DFT (PBEsol) gives cubic ReO₃ (remark: doubtful: the k-mesh, or the interpolation on it, may be too coarse) an electronic density of states near the Fermi level (within about 0.4 eV) of 0.243 states/eV per atom.

DFT (PBEsol) predicts that substitutional arsenic on the silicon site (As_Si) (site 3 of 4) in Pt3 Si4 Zr1 (space group Pm) (1 in 16) (remark: doubtful: it includes the strain energy of another functional's geometry) has a ΔE_sub of 0.36 eV.

DFT (r2SCAN) gives a neutral vacancy on the indium sublattice (V_In) (site 1 of 2) in In2 Mg3 O8 Si1 (space group P1) (28-atom cell, from the pure elements) a ΔEf of 9.51 eV.

DFT (LDA) predicts that a sheet of SnSeS (remark: doubtful: the cell and its end members may not have kept one structure) has an enthalpy of mixing from the two-dimensional end members SnS₂ and SnSe₂ of the same structure type of 5.528 meV atom⁻¹.

DFT (LDA) gives Ag2 C1 O3(001) (space group P2₁/m) (9.8 Å film) an EA of 5.22 eV.

DFT (PBEsol) gives cuprite Cu₂O(111) (9.8 Å film) a mean nearest-neighbour (NN) spacing of 1.829 Å, a geometric slab thickness excluding atomic radii of 8.679 Å and a minimum nearest-neighbour distance of 1.806 Å.

WC predicts that Cu1 Zn1 (space group R3̄m) has a theoretical Eg of 0.00 eV. In experiments on Cu1 Zn1 (Pm-3m), the band gap is 0 eV (metallic, no gap).

DFT (r2SCAN) gives SrCa2AsBr3 (space group P4/mmm) a bulk modulus B0 of 36 GPa.

hybrid DFT (HSE06) predicts that the (110) surface of Ba2S3 (space group I41md) (8.6 Å film) has an ionization potential of 4.74 eV.

DFT (PBEsol) predicts that O substituting for C (site 1 of 2) in Ti6AlSiC4 (space group P-6m2) (1 in 16) has a ΔE_sub of -3.79 eV.

DFT (PBE) gives substitutional barium on the lanthanum site (Ba_La) (site 3 of 4) in La4 O9 Y2 (space group P3m1) (1 in 12) (remark: doubtful: the moment doesn't fit the electron count, so bands are partly filled on this k-mesh) a net μ_spin per cell of 0.770 μ_B and a largest on-site spin moment of 0.062 μ_B.

SevenNet-0 (machine-learned potential) gives a neutral vacancy on the oxygen sublattice (V_O) (next to 3 Zr) in O8 Si1 Zr3 (space group Cmmm) (24-atom cell, from the pure elements) a ΔEf of 5.56 eV.

DFT (PBEsol) gives Cd substituting for Ga in A15 Nb3Ga (space group Pm-3n) (1 in 8) an electronic density of states near the Fermi level (within about 0.4 eV) of 1.232 states/eV per atom.

DFT (r2SCAN) gives substitutional magnesium on the scandium site (Mg_Sc) in Al1 Ga1 In1 O6 Sc1 (space group R3) (1 in 4) (remark: doubtful) a ΔE_sub of 4.92 eV.

GFN1-xTB (tight binding) gives ordered AlP₀.₅As₀.₅ (space group P3m1) a highest Gamma-point phonon wavenumber of the calculated cell of 394.2 1/cm.

r2SCAN+D3(BJ) predicts that a sheet of Sb2 Se1 Te2 (space group R3m) (1 layer) (remark: doubtful) has an EA of 4.60 eV.

DFT (PBEsol) gives the (001) surface of ε-FeSi (space group P213) (4.4 Å film) a magnetization M of 0.76 μB/atom.

DFT (PBEsol) predicts that ScGaY2N4 (space group Pm) has a bulk modulus B0 of 124 GPa.

DFT (PBE) gives substitutional arsenic on the selenium site (As_Se) in Cu2 Se1 (space group Cmcm) (25% As) an electronic density of states near the Fermi level (within about 0.4 eV) of 0.190 states/eV per atom.

MACE-MPA-0+D3(BJ) (machine-learned potential) predicts that a neutral Hf vacancy (10-fold site) in Hf2CoAuSn2 (space group R3m) (24-atom cell, from the pure elements) has a ΔEf of 3.11 eV.

hybrid DFT (HSE06) predicts that Ge-III(001) (5.4 Å film, hydrogen-capped) has a theoretical minimum direct band gap of 2.618 eV.

DFT (PBEsol) predicts that Al2 Ga4 N5 P1 (space group P1) has an average volume per atom of 12.4 Å3/atom.

DFT (PBE) predicts that the (11-20) surface of KSbO3 (space group R-3) (8.2 Å film) has an EA of 4.06 eV.

PBE+D3(BJ) predicts that substitutional zirconium on the hafnium site (Zr_Hf) in Hf1 Nb1 S6 Sn1 (space group P3m1) (1 in 4) has a ΔE_sub of 0.07 eV.

HSE06@PBE predicts that Au3 K3 Sb2 (space group R3̄m) has a theoretical Eg of 1.35 eV.

SevenNet-0+D3(BJ) (machine-learned potential) predicts that ZrNCl (space group R-3m) has an average volume per atom of 17.5 Å3/atom. Experiment gives ZrNCl (R-3m) a volume of 17.29 Å³/atom (diffraction).

PBEsol+D3 predicts that Cd2 Mg1 S2 Se1(112̄0) (space group P3m1) (4.2 Å film) has an ionization potential of 6.13 eV.

DFT (PBEsol) gives As2 Co1 Ni1(112̄0) (space group P3̄m1) (7.2 Å film) an electronic density of states near the Fermi level (within about 0.2 eV) of 0.645 states/eV per atom.

DFT (PBE) gives GaAl5As5P (space group Pm) a theoretical Eg of 1.32 eV.

DFT (PBEsol) predicts that C3 Ge1 Si3 Sn1(112̄0) (space group R3m) (8.4 Å film) has a specific surface energy of 1.12 J/m².

DFT (PBE) predicts that ordered InP₀.₅Sb₀.₅(112̄0) (space group R3̄m) (6.0 Å film) has a mean nearest-neighbour (NN) spacing of 2.754 Å, a geometric slab thickness excluding atomic radii of 4.139 Å and a minimum nearest-neighbour distance of 2.627 Å.

DFT (PBE) gives substitutional tin on the silicon site (Sn_Si) in ordered Hf₀.₅Ti₀.₅GeSi (space group F222) (8.33% Sn) an electronic density of states near the Fermi level (within about 0.4 eV) of 0.368 states/eV per atom.